Calculated properties

Calculations on YAl₂ (yttrium dialuminide) (No. 227) with MS2 yield a G (polycrystalline average) of 65.4 GPa, an isotropic Young's modulus of 156 GPa, a Poisson coefficient ν in the isotropic approximation of 0.194, a C11 of 187 GPa, a C12 of 34.2 GPa and a C13 of 34.2 GPa. Measurements on it find a C11 of 171 GPa.
Calculations on zircon-type LuPO4 (I41/amd) with revPBE yield a bulk modulus B_0 of 127 GPa. In experiments on it, the bulk modulus is 169.3 GPa (Hill average of elastic constants measured by Brillouin scattering).
With DFT (r2SCAN), we obtain for CsSCN (cesium thiocyanate) (No. 62) a lattice parameter a of 8.044 Å, a b-axis lattice constant of 6.309 Å and a c of 8.417 Å. When CsSCN (Pnma) is measured, a = 7.978, b = 6.332, c = 8.332 Å (diffraction, on the paper's own axes).
With BEEF-vdW, we obtain for beta-MnS (F-43m) an average volume per atom of 22 Å^3/atom. When it is measured, the volume is 21.95 Å³/atom (diffraction).
With DFT (PBE), we obtain for Ag₇AsS₆ (No. 198) a lattice parameter a of 10.627 Å. In the lab, it shows a = 10.475 Å (diffraction).
With HSE06+D3, we obtain for EuZnGeS₄ (No. 70) a calculated band gap E_g of 0.9 eV. In the lab, EuZnGeS4 (orthorhombic, Fdd2) shows a band gap of 2.26 eV (single crystal).
With AFQMC, under hydrostatic pressure, we obtain for γ-tin nitride (r²SCAN-relaxed geometry) (remark: in a supercell of 14 atoms, carried to the infinite crystal by the RPA) a bulk modulus B_0 of 212 GPa. Experiment gives it a bulk modulus of 149 GPa (γ, spinel, equation of state).
Calculations on MnPSe₃ (manganese phosphorus triselenide) (No. 148) with PBE0 yield a Mn spin moment of 4.51 μB. In experiments on MnPSe3 (R-3), the ordered moment is 4.67 μB (for Mn, give or take 0.15, at 15 K, by neutron total scattering, on a powder).